compound & symmetry & system & theory & remark & result & measured \\
\hline
Mg$_{2}$Hg$_{5}$S$_{7}$ & R3m, no. 160 & strained +1.5% in shear between [0001] and [1$\bar{1}$00] & PET-OMAD-S (machine-learned potential) & - & lowest q = 0 optical phonon frequency ν$_{opt}$ (minus sign if imaginary) 15.00 cm⁻¹ & - \\
3R-niobium(IV) selenide & R3m, no. 160 & - & GFN1-xTB (tight binding) & doubtful: it relaxed to a cell whose proportions differ from the given one's by over 8% & lowest q = 0 optical phonon frequency ν$_{opt}$ (minus sign if imaginary) 93.80 cm⁻¹ & - \\
TiW$_{2}$Ir & P4$_{2}$/mmc, no. 131 & - & DFT-PBEsol & - & lowest q = 0 optical phonon frequency ν$_{opt}$ (minus sign if imaginary) 88.50 cm⁻¹ & - \\
α-KrF2 & I4/mmm & at 8 GPa & HISS & - & theoretical VBM–CBM gap 5.85 eV & - \\
WNbGe2 & P-6m2 & - & DFT (r2SCAN) & - & basal-plane ρλ 11.84 10⁻¹⁶ Ω m²; ρλ product along [001] 11.11 10⁻¹⁶ Ω m² & - \\
Ba4AsBrCl4 & Cm & - & DFT-PBEsol & doubtful & hole conductivity effective mass (directional harmonic mean) 0.755 m_0 & - \\
MgZn$_{3}$Ge$_{2}$O$_{8}$ & Cm, no. 8 & - & rigid-ion Morse (force field) & - & volume per atom 9.5 Å³/atom & - \\
SrHfF$_{6}$ & Fm$\bar{3}$m, no. 225 & R$\bar{3}$ symmetry prior to optimization & DFT-PBEsol & - & energy relative to the Fm$\bar{3}$m phase 0.00 meV/atom & - \\
MoSe$_{2}$ (molybdenum(IV) selenide) & P6$_{3}$mc, no. 186 & - & r2SCAN+rVV10 & without LO-TO splitting & highest phonon wavenumber at q = 0 (without LO–TO splitting) 303 cm⁻¹ & MoSe2 (2H, P63/mmc): highest zone-centre phonon 353 cm⁻¹ (few layers, film, 2 layers, 300 K, confocal Raman) \\
WRu$_{2}$Zn & Fm$\bar{3}$m, no. 225 & under 5 GPa & DFT (r2SCAN) & - & lattice parameter along the a axis 6.043 Å; theoretical density 13.59 g/cm³; ⟨d$_{NN}$⟩ 2.617 Å; minimum first-shell coordination distance d$_{min}$ of W 2.617 Å; longest W bond length in the first coordination shell 2.617 Å; ΔV/V$_{0}$ -1.702 % & - \\
Cl$_{3}$F & Cmc2$_{1}$, no. 36 & - & rVV10 & - & volume per atom 23.3 Å³/atom & - \\
CoRh$_{2}$Ni$_{3}$Zn$_{6}$ & Immm, no. 71 & - & DFT (r2SCAN) & - & mean separation ⟨d⟩ between cobalt and its 8 closest neighbors 2.462 Å & - \\
Hf2In2N & R-3m & - & DFT-PBEsol & without LO-TO splitting & highest phonon wavenumber at q = 0 (without LO–TO splitting) 539 cm⁻¹ & - \\
BaSrMg$_{2}$Ge$_{2}$ & P4mm, no. 99 & - & DFT (r2SCAN) & - & density of states within about 0.4 eV of the Fermi energy 0.090 states/eV per atom; highest Gamma-point phonon wavenumber of the calculated cell 273.9 cm⁻¹ & - \\
NaCuInGaTe$_{4}$ & I$\bar{4}$, no. 82 & - & PET-OMAD-S (machine-learned potential) & - & lowest q = 0 optical phonon frequency ν$_{opt}$ (minus sign if imaginary) 27.32 cm⁻¹ & - \\
RuAl$_{2}$ & Fddd, no. 70 & - & PET-MAD-S 1.6 (machine-learned potential) & - & volume per atom 13.8 Å³/atom & - \\